Computed values

At the DFT (PBE) level, zircon-type ZrSiO₄ (remark: without LO-TO splitting) shows a top zone-centre optical mode of 971 1/cm. Experiment gives it a highest zone-centre phonon of 1008 cm⁻¹ (zircon, tetragonal, Raman spectroscopy).
According to PET-MAD-S 1.6 (machine-learned potential), SnGeO4 [Cmmm] (+3% uniaxial strain along [001], other dimensions held) (remark: without LO-TO splitting) has a top zone-centre optical mode of 770 1/cm.
At the MACE-MPA-0 (machine-learned potential) level, BiCuSCl₂ [Cmcm] (-3% uniaxial strain along [010], other dimensions held) (remark: without LO-TO splitting) shows a top zone-centre optical mode of 335 1/cm.
According to SevenNet-l3i5 (machine-learned potential), PbGe₂SiO₈ [Pmmm] (remark: without LO-TO splitting) has a top zone-centre optical mode of 832 1/cm.